Simulation summary

Within HSE03, a 2D form of Ge1 S1 Se1 (remark: doubtful: the step to a band edge, which was taken from another method's bands, may not hold here) is found to have a computed smallest direct gap of 1.247 eV.

Within PBE, N2 Ti1 W1 (P3m1, No. 156) (same cell size and shape as WMoN2) is found to have a mean nearest-neighbour distance of 2.154 Å and a Ti-site bond length averaged over the 6 nearest neighbours of 2.188 Å.

Within HSE06@PBE, xenotime YPO4 is found to have a computed E_gap of 7.98 eV. Measurements on it find a band gap of 8.1 eV.

Within HSE06, Ga1 N6 Sc2 Y3 (P3m1, No. 156) is found to have a computed E_gap of 1.23 eV.

Within TPSS, In1 O4 Sc1 Zn1 (R3m, No. 160) (+1% (0001) biaxial strain) is found to have a computed smallest direct gap of 1.939 eV.

As5 Ga1 Sb4 (Cm, No. 8) was studied in r2SCAN, where its volume equals 32.5 Å³ per atom.

Co4GeAs (P-6m2) was studied in SevenNet-0 (machine-learned potential) (remark: without LO-TO splitting), where its highest Γ-point phonon frequency equals 249 cm⁻¹.

As1 Ru1 Sb1 (Pmn21, No. 31) was studied in PBEsol, where its ΔE_f equals -0.32 eV atom⁻¹.

Cl8 Sb1 Ta1 (Cmmm, No. 65) was studied in PBE+D3(BJ), where its volume equals 27.1 Å³ per atom.

Na2 O8 Sn1 V3 (Cc, No. 9) was studied in PBE+U, where its maximum site-projected spin moment equals 1.890 Bohr magnetons.

Within PET-OMat-S (machine-learned potential), Co1 Fe6 Mn1 (P4/mmm, No. 123) (-1.5% (001) biaxial strain) is found to have a strain energy of 3.878 meV per atom and a mean biaxial stress (tension positive) of -3.644 GPa.

Fe1 La2 O6 Ti1 (P4/mmm, No. 123) was studied in PBE, where its volume equals 12.2 Å³ per atom.

Within HSE06@PBE, La1 O9 Y5 (Cm, No. 8) (+1.6% (001) biaxial strain) is found to have a computed E_gap of 5.64 eV.

Within SevenNet-l3i5+D3(BJ) (machine-learned potential), InGa3Se4 (P3m1) (-1.5% biaxial strain in the (0001) plane) is found to have a lowest optical-branch frequency at the BZ center (negative for an imaginary mode) of 18.02 cm⁻¹.

Within vdW-DF, Ba2 Ca1 O6 W1 (I4/m, No. 87) is found to have a volume of 15.7 Å³ per atom. In experiments on it, the volume is 14.81 Å³/atom (diffraction).

Within RPBE+D3, ordered In0.5Ga0.5S (P-6m2, No. 187) is found to have a computed smallest direct gap of 1.135 eV.